ZnGa2GeO6 (P-3m1) | HISS | calculated smallest direct gap: 2.123 eV
NaGaAs (C2/m), at 6 gigapascals | HSE12 | calculated smallest direct gap: 1.672 eV
As2Se3 (R-3m), biaxially strained by +3.6% in the (0001) plane, cell otherwise fixed | r2SCAN+D3(BJ) | calculated smallest direct gap: 0.497 eV; vs experiment: unstrained As2Se3 (phase not stated): smallest direct gap 2.0 eV (single crystal, 300 K, optical absorption)
MgGa2GeN4 (Pmm2) | HSE06 | calculated smallest direct gap: 2.353 eV
SrZnO2 (R-3m), biaxially strained by +2% in the (10-10) plane, cell otherwise fixed | vdW-DF | calculated smallest direct gap: 2.583 eV; vs experiment: SrZnO2 (Pnma): band gap 3.95 eV (nanostructure, optical absorption edge)
Na3TeO3F3 (R3), at 6 gigapascals | optB88-vdW | calculated smallest direct gap: 3.056 eV
Be3P2 (P6_3/mmc) | HSE06 | calculated smallest direct gap: 2.747 eV
CdSnO3 (P2_1/m), -2.25% [010] uniaxial strain, lateral dimensions fixed | r²SCAN | calculated smallest direct gap: 1.440 eV; vs experiment: unstrained CdSnO3 (Pnma): optical gap 3.0 eV (at an unstated temperature)
MgHgBeS3 (Imm2) | HSE06 | calculated smallest direct gap: 2.570 eV
half-Heusler TiPtGe | evGW0@r2SCAN | calculated smallest direct gap: 2.386 eV
Tl3TaS4 (I-43m) | SOGGA11 | calculated smallest direct gap: 3.075 eV; vs experiment: band gap 2.7 eV (optical absorption edge)
Fr2AsOCl4F (I4mm), ε_[001] = -2.4%, uniaxial | HSEsol | calculated smallest direct gap: 3.456 eV
GaAlBAs3 (C222_1) | PBEsol | calculated smallest direct gap: 1.168 eV
ordered Sn0.2Si0.8C (I-4m2) | HSE06 | calculated smallest direct gap: 2.099 eV
RbTlCuAuI4 (C2), ε_[100] = -0.5%, uniaxial | r2SCAN+D3(BJ) | calculated smallest direct gap: 2.617 eV
Ga7P2As4Sb (R3m) | HSE06 | calculated smallest direct gap: 0.589 eV
AlTe (R3m), at 3 gigapascals | B3LYP | calculated smallest direct gap: 3.097 eV
B4PAs2Sb (R3m), (11-20) plane strained biaxially by -0.5% | HSE06 | calculated smallest direct gap: 2.469 eV | energy relative to the unstrained cell: 0.799 meV/atom | mean in-plane stress, positive in tension: -1.830 GPa
Y4S2TeSeH4 (C2/m), in the La4S2TeSeH4 lattice | optB86b-vdW | calculated smallest direct gap: 1.740 eV
full-Heusler Ba2AuSb, (001) plane strained biaxially by +1.5% | M08-HX | calculated smallest direct gap: 3.195 eV
Hf2TiS5Se (Cm), ε_[100] = +4.5%, uniaxial | rVV10 | calculated smallest direct gap: 0.458 eV
Al3NAs2 (I-4m2), +1.5% [110] uniaxial strain, lateral dimensions fixed | HSE06 | calculated smallest direct gap: 0.997 eV
CdHg2Zn2Se5 (I-4m2) | TASK | calculated smallest direct gap: 1.076 eV
KNa2Au3SbP (R3m), (0001) plane strained biaxially by -1.6% | SOGGA11-X | calculated smallest direct gap: 2.197 eV
Na2HgSiS4 (I-42m), in the Ag2HgSiS4 lattice | r2SCAN+D4 | calculated smallest direct gap: 2.068 eV
zinc blende InSb (F-43m), ε_[110] = +2%, uniaxial | MVS | calculated smallest direct gap: 1.264 eV; vs experiment: unstrained InSb (cubic, F-43m): band gap 0.18 eV (300 K)
CdHg2Se2Te (Imm2) | MGGAC | calculated smallest direct gap: 0.706 eV
In2AlBN4 (I-4), +2% [110] uniaxial strain, lateral dimensions fixed | HSE06 | calculated smallest direct gap: 2.488 eV
ZrSn2N4 (R3m) | HSEsol | calculated smallest direct gap: 1.953 eV
Na2TiCl6 (P-3m1) | RS-DDH | calculated smallest direct gap: 4.657 eV
ordered Sc0.5In0.25Ga0.25N (P3m1), ε_[0001] = -0.8%, uniaxial | DD-r2SCANH | calculated smallest direct gap: 2.664 eV
InAl7As5Sb3 (R3m) | PBE0+SOC | calculated smallest direct gap: 1.688 eV